Computed values

DFT (PBEsol) predicts that cubic CdLi3(110) [Fm-3m] (4.7 Å thick film) has a workfunction of 3.1 eV. PBE+D3(BJ) gives monoclinic PtSnZr2S8 [C2/m] a mh* (harmonic average over directions) of 0.514 m0. EAM (force field) predicts that TiCu [Pnma] (remark: doubtful: it relaxed to a cell whose proportions differ from the given one's by over 8%) has a volume per atom of 15 Å^3/atom. In experiments on TiCu (P4/mmm), the volume is 14.08 Å³/atom (diffraction). MACE-MPA-0 (machine-learned potential) gives orthorhombic TiHf2N3(001) [Immm] (9.4 Å thick film) a surface formation energy of 2.5 J m⁻².